Calculated properties

With DFT (PBE), we obtain for N3Sc2Y (space group P-3m1) (at 12 GPa) a length of lattice vector a of 3.223 Å, a cell length c of 15.79 Å, a ρ of 5.164 g/cm³, an average nearest-neighbor distance of 2.263 Å, a minimum distance from Y to its nearest neighbors of 2.346 Å and a longest Y bond length in the first coordination shell of 2.346 Å.
With DFT (PBEsol), we obtain for AsLi6NbO8 (space group P2) (+3% uniaxial strain along [010], other dimensions held) a strain energy per atom of 3.983 meV atom⁻¹ and a uniaxial normal stress (compression negative) of 4.738 GPa.
With DFT (PBE), we obtain for ε-Ti2N (space group P42/mnm) (-1.5% uniaxial strain along [100]) a density of electronic states g(E) within roughly 0.2 eV on either side of the Fermi level of 0.490 states/eV per atom, a strain energy per atom of 1.619 meV atom⁻¹ and a uniaxial normal stress (compression negative) of -2.765 GPa.
Calculations on Cu3I6O18V (space group P-1) with r2SCAN meta-GGA yield a total magnetic moment per atom of 0.07 μB per atom.
With GW (G0W0@PBE), we obtain for Al3As2Sb (space group P3m1) a calculated minimum direct energy gap of 1.173 eV.
Calculations on GeSSe (space group P-3m1) with PBE+D3(BJ) yield a length of lattice vector a of 3.497 Å, a cell length c of 11.73 Å, a ρ of 4.910 g/cm³, an average nearest-neighbor distance of 2.493 Å, a minimum distance from Se to its nearest neighbors of 2.542 Å and a longest Se bond length in the first coordination shell of 2.542 Å. In experiments on GeSSe (β), the density is 3.6 g/cm³ (phase obtained by shock compression).
With PBE+D3(BJ), we obtain for Mo3Se8Ta (space group Imm2) (-1% biaxial strain in the (010) plane) a strain energy per atom of 2.895 meV atom⁻¹ and a mean in-plane normal stress in the tension-positive convention of -2.214 GPa.
With SCAN, we obtain for BiSe4Ta (space group P-6m2) (remark: doubtful: it includes the strain energy of another functional's geometry) a formation energy of -0.27 eV atom⁻¹.
Calculations on ordered GaP0.4As0.6 (space group Imm2) with HSE06@PBE yield a calculated band-gap energy of 1.81 eV. When GaP0.4As0.6 (alloy, F-43m) is measured, the band gap is 1.91 eV (300 K).
Calculations on a freestanding sheet of InS (+2.4% uniaxial strain along a shortest lattice vector, other dimensions held) with AM05 yield an ionization potential of 6.23 eV.
Calculations on SnTe4Ti (space group P2/m) with DFT-LDA yield a density of electronic states g(E) within roughly 0.2 eV on either side of the Fermi level of 0.573 states/eV per atom.
Calculations on ReSe4W (space group P-6m2) (at 1 GPa) with PBE+D3(BJ) yield a cell volume per atom of 19.2 Å3/atom.
With PBE+D3(BJ), we obtain for ordered InGa0.5Al0.5S3 (space group Cm) a CBM effective mass of 0.46 m_e.
With PET-OMat-S (machine-learned potential), we obtain for N2VW (space group P-3m1) a Hill shear modulus of 232.5 GPa, a polycrystalline Young's modulus (Hill) of 571.0 GPa, an elastic constant C11 of 571.8 GPa, an elastic constant C12 of 203.9 GPa, an elastic constant C13 of 210.0 GPa and an elastic constant C33 of 787.6 GPa.
With PET-OMat-S (machine-learned potential), we obtain for CdCo3Mg2O6 (space group P3m1) a cell volume per atom of 10.4 Å3/atom.
Calculations on Ca2Cr2O5 (space group Pbam) with HSE06 hybrid DFT (remark: not the ground state) yield a highest spin magnetic moment among all atomic sites of 2.332 μ_B.
Calculations on Si-XII (at 7.5 GPa) with RPBE yield a cell volume per atom of 17.1 Å3/atom. Experimentally, Si (Fd-3m) at ambient pressure has a volume of 20.02 Å³/atom (298 K, diffraction).
Calculations on ordered PbS0.75Se0.25 (space group Cmmm) with DFT (PBE) yield a calculated band-gap energy of 0.41 eV.
Calculations on HfO4Sn (space group Cmmm) (-1% uniaxial strain along [010]) with DFT (PBEsol) yield a CBM effective mass of 0.33 m_e.
Calculations on a freestanding sheet of PtS2Se2Sn with DFT (PBEsol) yield an EA of 4.70 eV.
Calculations on a freestanding sheet of ordered PbSe0.5S0.5 with r2SCAN meta-GGA yield an ionization potential of 4.38 eV.
With DFT (PBEsol), we obtain for Si2N2O (space group Cmc21) (-2% biaxial strain in the (001) plane) a lowest zone-center optical phonon frequency (negative if imaginary) of 195.3 cm^-1, a direction-averaged optical dielectric constant of 3.428 and a mean long-wavelength refractive index of 1.852. When unstrained Si2N2O (sinoite, Cmc21) is measured, the refractive index is 1.855 (at 589 nm, middle principal value).
Calculations on ordered GaSb0.5As0.5 (space group P3m1) (P3m1 order with 12% unlike pairs) with DFT (PBE) yield a calculated band-gap energy of 0.00 eV. Measurements on GaSb0.5As0.5 (alloy, F-43m) find a band gap of 0.81 eV.
Calculations on Hf2SiGe (space group C2/m) with optB88-vdW yield a cell volume per atom of 18.6 Å3/atom.